Simulation summary

When MgCd3TeSe3 (space group R3m, rhombohedral) is calculated with SCAN, the V/N is 29.4 Å³ per atom.

When TiAuTl (space group F-43m, cubic) is calculated with DFT-PBEsol, the V/N is 21.0 Å³ per atom.

We ran DFT-PBEsol on Cd2ZnS3 (space group Cc, monoclinic) and found that its V/N is 22.8 Å³ per atom.

We ran DFT-PBEsol on Tl2GeF6 (space group P-3m1, trigonal) and found that its V/N is 15.7 Å³ per atom.

We ran PET-MAD-S 1.6 (machine-learned potential) on Hg4Zn2Se3Te2S (space group Cm) and found that its V/N is 28.5 Å³ per atom.

When CaMg2InO (space group P4/mmm, tetragonal) is calculated with DFT-PBEsol, the V/N is 18.4 Å³ per atom.

When Cs2PdBi2 (space group Cmcm) is calculated with PET-OMat-S (machine-learned potential), the V/N is 43.5 Å³ per atom.

When Ti3Rh2Pt2 (space group C2/m, monoclinic) is calculated with DFT (r2SCAN), the V/N is 15.0 Å³ per atom.

When Cd2Zn3S2Se3 (space group Imm2) is calculated with DFT (r2SCAN), the V/N is 23.7 Å³ per atom.

When Zr2S (space group Cmcm, orthorhombic) is calculated with DFT-PBEsol, the V/N is 19.7 Å³ per atom.

When Tl2MnCl6 (space group Fm-3m, cubic) is calculated with DFT (LDA), the V/N is 22.3 Å³ per atom.

When AgCd2AlS4 (space group I-42m) is calculated with DFT-PBEsol, the V/N is 22.7 Å³ per atom.

When Ca2In3 (space group Fdd2, orthorhombic) is calculated with DFT (r2SCAN), the V/N is 28.3 Å³ per atom.

We ran DFT-PBEsol on Ag8Au2Sn2BiSb3 (space group Fmm2, orthorhombic) and found that its V/N is 20.1 Å³ per atom.

When BaAuSn (space group P6_3/mmc, hexagonal) is calculated with DFT-PBEsol, the V/N is 30.8 Å³ per atom.

When A15 Nb3Ga (space group Pm-3n) is calculated with DFT-PBEsol, the V/N is 16.8 Å³ per atom. In experiments on it, the volume is 17.21 Å³/atom (diffraction).

We ran hybrid DFT (HSE06) on Ti2Au2AlIn (space group Amm2, orthorhombic) and found that its V/N is 17.3 Å³ per atom.

When MnGa3 (space group P4_2/mnm, tetragonal) is calculated with MACE-MPA-0 (machine-learned potential), the V/N is 16.7 Å³ per atom.

When Pd3TeSe3 (space group Cm, monoclinic) is calculated with HISS, the V/N is 20.4 Å³ per atom.

We ran DFT-PBEsol on ScInGaAl2N5 (space group C222_1, orthorhombic) (remark: doubtful: it relaxed to a cell whose proportions differ from the given one's by over 8%) and found that its V/N is 12.3 Å³ per atom.

We ran MACE-MPA-0 (machine-learned potential) on Hf3ZrTi2Ge3 (space group Amm2, orthorhombic) and found that its V/N is 18.2 Å³ per atom.

We ran hybrid DFT (HSE06) on InAlBAs3 (space group Pm, monoclinic) and found that its V/N is 21.1 Å³ per atom.

When In8Se3S (space group Cm, monoclinic) is calculated with DFT (r2SCAN), the V/N is 26.3 Å³ per atom.

When MgAg2SiSSe3 (space group Cm) is calculated with hybrid DFT (HSE06), the V/N is 24.4 Å³ per atom.